monoclinic hafnium dioxide, N_O (4-fold site), 6.25% N by SCAN => computed largest eigenvalue gap in the neighborhood of the Fermi level 3.137 eV, computed occupied-unoccupied gap 1.000 eV; vs measured: undoped HfO2 (monoclinic, P21/c): band gap 5.7 eV
TiSi2O6 (C2), Ga substituting for Ti, 1 in 4 by HSE06+D3(BJ)-ATM => computed largest eigenvalue gap in the neighborhood of the Fermi level 5.508 eV, computed occupied-unoccupied gap 0.000 eV, total magnetization of the cell 1 μB, largest on-site spin moment 0.161 μB
orthorhombic ordered Cd0.75Zn0.25Te0.5Se0.5 (#35) by RPBE+D3 => computed largest eigenvalue gap in the neighborhood of the Fermi level 0.608 eV, computed occupied-unoccupied gap 0.608 eV
W2MoS3Se3, freestanding sheet by PBE0@PBE => computed largest eigenvalue gap in the neighborhood of the Fermi level 2.876 eV, computed occupied-unoccupied gap 2.876 eV
Sc2AlN3 (I4/mmm) by HSEsol => computed largest eigenvalue gap in the neighborhood of the Fermi level 1.262 eV, computed occupied-unoccupied gap 1.262 eV
SrPb2Ti3O9 (P4mm) by HSE06 => computed largest eigenvalue gap in the neighborhood of the Fermi level 3.040 eV, computed occupied-unoccupied gap 3.040 eV
In3GaSe2S2 (P3m1), under -3% of biaxial strain in the (0001) plane by vdW-DF2 => computed largest eigenvalue gap in the neighborhood of the Fermi level 1.057 eV, computed occupied-unoccupied gap 1.057 eV
monoclinic ordered MnSe0.5Te0.5 (#8) by PBE => computed largest eigenvalue gap in the neighborhood of the Fermi level 1.012 eV, computed occupied-unoccupied gap 1.012 eV; vs measured: MnSe0.5Te0.5 (alloy, P63mc): band gap 2.7 eV (film, UV-visible optical transmission)
cubic ordered Si0.875Ge0.125 (#215) by rSCAN => computed largest eigenvalue gap in the neighborhood of the Fermi level 0.600 eV, computed occupied-unoccupied gap 0.600 eV
tetragonal Mg2ZnO3 (#139), Mg_Zn (q = 0), under +0.75% of biaxial strain in the (001) plane, 30-atom cell by HSE06@PBE => computed largest eigenvalue gap in the neighborhood of the Fermi level 4.710 eV, computed occupied-unoccupied gap 4.710 eV
trigonal BeZnO2 (#156), V_Zn (q = 0), 36-atom cell by r2SCAN+D4 => computed largest eigenvalue gap in the neighborhood of the Fermi level 2.767 eV, computed occupied-unoccupied gap 0.015 eV
La3YO6 (Pm), F substituting for O (site 6 of 6), 8.33% F by PBE0 (remark: doubtful: the moment doesn't fit the electron count, so bands are partly filled on this k-mesh) => computed largest eigenvalue gap in the neighborhood of the Fermi level 4.425 eV, computed occupied-unoccupied gap 0.000 eV, total magnetization of the cell 0.500 μB, largest on-site spin moment 0.044 μB
cubic perovskite barium metastannate by HSE06@PBE => computed largest eigenvalue gap in the neighborhood of the Fermi level 2.511 eV, computed occupied-unoccupied gap 2.511 eV; vs measured: band gap 2.99 eV (cubic perovskite, single crystal, 300 K, optical absorption)
monoclinic Al3B5N8 (#8) by optB86b-vdW => computed largest eigenvalue gap in the neighborhood of the Fermi level 3.311 eV, computed occupied-unoccupied gap 3.311 eV
monoclinic ordered Sc0.8In0.2N (#12), C_N (next to 6 Sc), 1 in 15 by LDA => computed largest eigenvalue gap in the neighborhood of the Fermi level 0.378 eV, computed occupied-unoccupied gap 0.000 eV
tetragonal aluminum orthophosphate (#82), V_Al (q = 0), under -1% of biaxial strain in the (001) plane, 30-atom cell by HSE03 => computed largest eigenvalue gap in the neighborhood of the Fermi level 4.524 eV, computed occupied-unoccupied gap 0.469 eV, total magnetization of the cell 3 μB, largest on-site spin moment 0.468 μB; vs measured: undoped AlPO4 (phase not stated): optical gap 8.1 eV
monoclinic ScYO3 (#12), V_Sc (q = 0), 30-atom cell by PBE => computed largest eigenvalue gap in the neighborhood of the Fermi level 2.723 eV, computed occupied-unoccupied gap 0.349 eV; vs measured: ScYO3 (amorphous): band gap 6.0 eV (film)
rhombohedral ordered CdSe0.5Te0.5 (#160), I_Te, under -1.2% of biaxial strain in the (0001) plane ({111} on the underlying cubic axes), 1 in 7 by revPBE+D3(BJ) => computed largest eigenvalue gap in the neighborhood of the Fermi level 0.417 eV, computed occupied-unoccupied gap 0.000 eV
monoclinic ordered InP0.2As0.6Sb0.2 (#8), Sb_As (q = 0) (site 1 of 3), 30-atom cell by PBE0 => computed largest eigenvalue gap in the neighborhood of the Fermi level 0.697 eV, computed occupied-unoccupied gap 0.697 eV
monoclinic BiSbN2F2 (#15), Bi_Sb (q = 0), 24-atom cell by PBE+D3 => computed largest eigenvalue gap in the neighborhood of the Fermi level 1.078 eV, computed occupied-unoccupied gap 1.078 eV
Na3AsS4 (I-43m) by PBE => computed largest eigenvalue gap in the neighborhood of the Fermi level 1.361 eV, computed occupied-unoccupied gap 1.361 eV
orthorhombic Sc2InN3 (#71), V_Sc (q = 0), 30-atom cell by rSCAN (remark: doubtful: the moment doesn't fit the electron count, so bands are partly filled on this k-mesh) => computed largest eigenvalue gap in the neighborhood of the Fermi level 1.764 eV, computed occupied-unoccupied gap 0.000 eV
monoclinic lanthanum yttriate (#11), V_O (q = 0) (next to 3 La and 1 Y), 30-atom cell by LDA => computed largest eigenvalue gap in the neighborhood of the Fermi level 3.080 eV, computed occupied-unoccupied gap 0.526 eV
triclinic ordered Ga0.125Al0.875As0.5Sb0.5 (#1) by PBE0@PBE => computed largest eigenvalue gap in the neighborhood of the Fermi level 1.817 eV, computed occupied-unoccupied gap 1.817 eV